First-principles data

BaPt2Ga2 (I4/mmm); GGA-PBEsol; density of states N(E) averaged over approximately EF ± 0.4 eV 0.554 states/eV per atom
Mg2SiO4 (Fddd), (001) surface, 8.1 Å film; HISS; electron affinity 2.71 eV
(001)-oriented orthorhombic RbSrCl3 surface (Pnma, no. 62), film thickness 3.8 Å; r2SCAN+SOC; valence band maximum below the vacuum level 6.48 eV
monoclinic ZrSeTe (Cm, no. 8), Sb-for-Te substitution (site 1 of 4), 1 in every 12 substituted; rVV10; ΔE_sub 1.34 eV
ilmenite-type magnesium metagermanate (R-3, no. 148), Ni-for-Mg substitution, 1 in every 8 substituted; r²SCAN; ΔE_sub 3.91 eV
Mg2In7 (P-31m), (0001) surface, 7.3 Å film; r²SCAN (remark: doubtful: the k-mesh, or the interpolation on it, may be too coarse); density of states N(E) averaged over approximately EF ± 0.2 eV 0.462 states/eV per atom
(10-10)-oriented delafossite silver indium oxide surface, film thickness 3.8 Å; r²SCAN; computed energy band gap 0.00 eV; vs experiment: bulk AgInO2 (3-layer polytype, R-3m): band gap = 2.05 eV (powder, diffuse reflectance)
monoclinic Ga4AlP3Sb2 (Cm, no. 8); GGA-PBEsol; computed max. energy gap near EF 0.501 eV; computed electronic gap between occupied and empty levels 0.501 eV